orthorhombic palladium disulfide, isolated sheet, 4-layer slab / optB88-vdW / ionization energy 5.10 eV
GeSi3 (space group P3m1), neutral Si-on-Ge antisite, 36-atom cell, Ge-rich / PET-OMat-S (machine-learned potential) / defect formation energy -0.09 eV
AlInO<sub>3</sub>(11-20) slab (space group R3c), film 5.2 angstroms in thickness / PBE / mean distance to the nearest neighbour 1.928 Å / distance between the film's outermost nuclei 4.379 Å / shortest distance between two atoms 1.846 Å
KLaO2 (space group R-3m), Y substituting for La, 1 in 7 / PBEsol / calculated widest gap near the Fermi level 3.747 eV / calculated gap between filled and empty levels 3.747 eV
Zn<sub>5</sub>S<sub>3</sub>Se<sub>2</sub> (space group I-4m2), substitutional aluminum impurity at the zinc site (next to 4 S), 1 out of 25 / PBEsol+D3(BJ) (remark: doubtful: it includes the strain energy of another functional's geometry) / substitution energy 1.02 eV
Bi3SbSe2Te4 (space group Pm), sheet, 2 layers / PBE+D3(BJ) (remark: doubtful) / ionization energy 4.92 eV
Sn<sub>3</sub>SSe<sub>5</sub> (space group R3) / PET-OMat-S+D3(BJ) (machine-learned potential) / volume 25.3 Å³/atom
InGaAs<sub>2</sub> (space group P3m1), neutral indium-on-gallium antisite, 36-atom supercell / HSE06 / calculated widest gap near the Fermi level 0.610 eV / calculated gap between filled and empty levels 0.610 eV; vs experiment: Ga0.5In0.5As (alloy): band gap = 0.8 eV (polycrystal, 100 K, direct, n = 5e16 to 2.5e18 cm-3, photoconductivity)
potassium sulfide (space group Fm-3m), substitutional chlorine impurity at the sulfur site, 1 out of 8 / r2SCAN (remark: doubtful: it includes the strain energy of another functional's geometry) / substitution energy 0.32 eV
Pd2GeSi (space group P21) / PBEsol / volume 14.9 Å³/atom
lithium thiophosphate (space group I-42m) / HSE06@PBE / calculated smallest direct gap 3.927 eV
Sn3Si5 (space group R3m), Sb substituting for Sn (site 1 of 3), under +1.6% of biaxial strain in the (0001) plane, 16.7% Sb / revPBE / density of states within about 0.4 eV of the Fermi level 0.224 states/eV per atom
Cd<sub>3</sub>HgSTe<sub>2</sub>Se (space group Cm) / PBEsol / shear modulus (Hill average) 14.02 GPa / Young's modulus (Hill average) 38.26 GPa / highest zone-centre vibration of the computed cell 246.4 cm⁻¹ / energy of mixing from Cd3HgSTe3 and Cd3HgSSe3 in the R3m structure 7.402 meV/atom / Poisson's ratio (Hill average) 0.364 / longitudinal speed of sound in a polycrystal 3.253 km/s
VPtSi (space group F-43m) / PBEsol / net moment 0.33 μB/atom
PtNiSi2 (space group Pmn21), (100) surface, 7.0 Å film / LDA / density of states within about 0.2 eV of the Fermi level 0.408 states/eV per atom
Fe<sub>2</sub>CoAg(110) slab (space group Pmmm), film 8.6 angstroms in thickness / PBEsol / work function 4.76 eV
wurtzite gallium nitride(10-10) slab, film 11.0 angstroms in thickness / revPBE+D3(BJ) / ionization energy 5.57 eV; vs experiment: GaN (P63mc): ionisation energy = 7.5 eV (p-type; sum of electron affinity and band gap)
TiFe (space group Pm-3m), neutral titanium vacancy, 32-atom supercell / r2SCAN / density of states within about 0.4 eV of the Fermi level 0.381 states/eV per atom
spinel cadmium thioaluminate, neutral native aluminum interstitial, 28-atom supercell / LDA / largest shift of a host atom 1.730 Å
WRuO<sub>4</sub>(100) slab (space group Cmmm), film 10.1 angstroms in thickness / PBEsol / surface energy 1.70 J/m2
SnGeO<sub>4</sub> (space group Cmmm) / SevenNet-l3i5 (machine-learned potential) / volume 11.2 Å³/atom
nickel monosilicide(001) slab (space group Pmmn), film 18.7 angstroms in thickness / PBEsol / mean distance to the nearest neighbour 2.331 Å / distance between the film's outermost nuclei 17.23 Å / shortest distance between two atoms 2.325 Å
NbWS4 (space group P-6m2) / r²SCAN+D3(BJ) / density of states within about 0.4 eV of the Fermi level 0.351 states/eV per atom
Mg<sub>4</sub>ZnCd<sub>2</sub>O<sub>7</sub> (space group Cm) / r2SCAN / hole mass (harmonic mean over directions) 1.291 m_e / energy of mixing from Mg4Zn3O7 and Mg4Cd3O7 in the C2/m structure 19.36 meV/atom
magnesium sulfide(10-10) slab (space group P6<sub>3</sub>mc), film 6.9 angstroms in thickness / PBEsol / electron affinity 2.92 eV
In<sub>2</sub>GaP<sub>3</sub> (space group Cm) / PBEsol (remark: doubtful: it relaxed to a cell whose proportions differ from the given one's by over 8%) / volume 23.5 Å³/atom
3R-MoSSe (space group R3m), isolated sheet, 1L nanosheet / PBE+D3(BJ) (remark: doubtful) / electron affinity 4.30 eV
WMo(010) slab (space group Cmmm), film 11.1 angstroms in thickness / LDA / work function 4.90 eV
WMoSe<sub>4</sub> (space group Pm), isolated sheet, 4-layer slab / PBE+D3(BJ) / calculated band gap 0.92 eV; vs experiment: Mo0.5W0.5Se2 (monolayer, P63/mmc): optical gap = 1.57 eV (monolayer, 300 K, photoluminescence)
PdZnAl, thin (110)-oriented layer, thickness ≈ 8 Å / optB86b-vdW / density of states within about 0.2 eV of the Fermi level 0.392 states/eV per atom
ZrTi<sub>3</sub>N<sub>4</sub> (space group C2/m) / PET-MAD-S 1.6 (machine-learned potential) / volume 10.2 Å³/atom
Hf<sub>2</sub>TiC<sub>3</sub>(001) slab (space group I4/mmm), film 13.5 angstroms in thickness / rev-vdW-DF2 (remark: doubtful: it includes the strain energy of another functional's geometry) / surface energy 1.97 J/m2